First-principles data

crystal; symmetry; system; expt.; method; remark; volume [Å³ per atom]
hexagonal molybdenum phosphide; -; -; volume 14.35 Å³/atom (diffraction); BLYP; -; 15
NaCdIrH6; No. 216; at 2.5 GPa; -; r²SCAN; -; 9
WMo3SSe7; No. 156; -; -; GFN1-xTB (tight binding); doubtful: it relaxed to a cell whose proportions differ from the given one's by over 8%; 19
Y3Li2Ag; No. 123; -; -; PBEsol; -; 24
La3AuIn2; P4/mmm; -; -; HSE06; -; 30
SrTlGaP2; C2/m; -; -; r²SCAN; -; 25
scheelite-type scandium vanadate; -; -1.5% (001) biaxial strain; unstrained ScVO4 (I41/amd): volume 11.79 Å³/atom (296 K, diffraction); r2SCAN+D3(BJ); -; 10
GaAlPSb; No. 25; -; -; PET-OMAD-S (machine-learned potential); -; 24
CaAlGaPo4; No. 23; -; -; PET-MAD-S 1.6+D3(BJ) (machine-learned potential); -; 33
Mg3Ir2PdIn3; No. 189; -; -; SevenNet-l3i5 (machine-learned potential); -; 18
Ir4Tl4AlB; No. 12; -; -; r2SCAN+D3(BJ); -; 18
ordered Ge0.4Si0.6; No. 74; -; -; PET-OMAD-S (machine-learned potential); -; 21
bismuth oxyselenide; No. 139; +1% (100) biaxial strain; unstrained Bi2O2Se (I4/mmm): volume 18.49 Å³/atom (diffraction); r²SCAN; -; 19
Rb2KIrBr6; No. 225; -; -; AM05; -; 35
indium vanadate; No. 63; uniaxial strain ε = +1.6% along [100]; unstrained InVO4 (Cmcm): volume 13.53 Å³/atom (diffraction); PET-OMat-S+D3(BJ) (machine-learned potential); -; 14
MoSeTe; No. 160; +1.5% (0001) biaxial strain; -; rev-vdW-DF2; -; 23